Calculated properties

compound	symmetry	case	experiment	method	remark	result
NaCdGa2	Fm-3m	-	-	MACE-MPA-0 (machine-learned potential)	-	compression modulus 33 GPa
AlNbO4	Cmmm	-	-	PBE	-	directional harmonic mean hole mass ⟨1/mh*⟩⁻¹ 1.667 m_e
TiSiC2	P3m1	point defect P_C (site 2 of 6), 1 out of 24	-	PBE	-	cell spin magnetic moment 0.983 μ_B; maximum atom-resolved spin moment 0.158 μ_B
TaS2	R-3m	two-dimensional crystal, 1-layer	TaS2 (P63/mmc): work function = 5.6 eV	vdW-DF2	-	work function Φ 5.47 eV
anatase IrO2	I41/amd	(110) surface, 6.8 Å film	-	SevenNet-l3i5 (machine-learned potential)	-	surface energy σ 1.17 J/m²
In3NPAs	P3m1	-	-	MACE-MPA-0 (machine-learned potential)	-	lowest zone-center optical phonon frequency (negative if imaginary) 44.35 cm^-1
ordered In0.875Al0.125N	P-42m	-	-	r2SCAN	-	calculated widest gap in the density of states around EF 0.221 eV; calculated HOMO-LUMO gap 0.221 eV
ordered Ba0.8Sr0.2	I4/m	-	-	PBEsol	-	a-axis length 10.82 angstrom; c-axis lattice parameter 4.852 angstrom; crystallographic density Dx 3.725 g/cm3; mean nearest-neighbour distance 4.185 angstrom; shortest interatomic distance 4.185 angstrom
CoPdNi(11-20) surface	P3m1	6.5 Å thick layer	-	PBEsol	-	mean nearest-neighbour distance 2.395 angstrom; slab thickness between the outermost nuclei 5.409 angstrom; shortest interatomic distance 2.315 angstrom
Al2S3	R-3c	-	-	MACE-MPA-0 (machine-learned potential)	-	cell volume per atom 17.6 Å³/atom
Ta2NbC3(10-10) surface	P-3m1	10.9 Å thick layer	-	revPBE	doubtful: it includes the strain energy of another functional's geometry	surface energy σ 3.27 J/m²
RhPb2	I4/mcm	(101) surface, 4.4 Å film	-	PBEsol	-	DOS near EF (about ±0.2 eV) 0.809 states/eV per atom
monoclinic HfO2	-	-	volume = 11.53 Å³/atom (diffraction)	SevenNet-0 (machine-learned potential)	-	cell volume per atom 11.6 Å³/atom
TiSn3S4Se4	C2/m	-	-	r2SCAN	-	calculated band-gap energy 0.29 eV
InGa3As4	Amm2	-	-	PBE	-	cell volume per atom 25.3 Å³/atom
SnO	Pmn21	sheet, 2 layers	SnO (P4/nmm): optical gap = 4.2 eV (nanostructure, 1 layer, electron energy-loss onset)	PBE+D3(BJ)	-	calculated band-gap energy 1.99 eV
WMo3S4Te4	P3m1	point defect Cl_S (site 3 of 4), 1 out of 16	-	rVV10	-	substitutional energy 0.72 eV
TiNbC2(10-10) surface	R-3m	3.6 Å thick layer	-	PET-OMAD-S (machine-learned potential)	-	surface energy σ 3.06 J/m²
SnGeSb2	R3m	(11-20) surface, 7.3 Å film	-	PBEsol	doubtful	DOS near EF (about ±0.2 eV) 0.301 states/eV per atom
MoSeTe	P3m1	two-dimensional crystal, 2L	-	rVV10	doubtful	ionisation energy 4.24 eV
GaSbSTe2	Imm2	-	-	PBEsol	-	cell volume per atom 25.5 Å³/atom
NbMn(010) surface	Cmmm	13.4 Å thick layer	-	LDA	-	DOS near EF (about ±0.2 eV) 1.242 states/eV per atom; spin polarization around the Fermi energy 5.36 %; maximum atom-resolved spin moment 0.448 μ_B
GaAl2Sb2As	Imm2	(100) surface, 8.6 Å film	-	PBE+D3	-	ionisation energy 4.80 eV
HfTiSi4	F222	(110) surface, 8.5 Å film	-	PBE	-	work function Φ 4.18 eV
ordered PbS0.5Se0.5	R-3m	point defect V_S^{0}, 28-site supercell, all Δμ = 0 relative to the elemental phases	-	PBE	doubtful	formation energy E_f 1.84 eV
ordered Si0.5Ge0.5O2	P63mc	-	-	PBE	-	calculated band-gap energy 3.80 eV
CuPt-ordered Ga0.5Al0.5As(11-20) surface	-	6.1 Å thick layer	-	HSE06@PBE	-	calculated min. direct gap 1.114 eV
IrNi2Pt2Al5	Cm	-	-	PBE	-	cell volume per atom 14.9 Å³/atom
Na2TaNbO6	C2	-	-	LDA	-	directional harmonic mean hole mass ⟨1/mh*⟩⁻¹ 2.401 m_e
TaMo2N3	R32	-	-	PBEsol	-	compression modulus 371 GPa
ScInAl6N8	Cm	-	-	PBEsol	-	cell volume per atom 11.5 Å³/atom
Pb2ZrTiO6	P4mm	point defect In_Pb, 1 out of 6	-	r²SCAN+rVV10	-	cell spin magnetic moment 1 μ_B; maximum atom-resolved spin moment 0.164 μ_B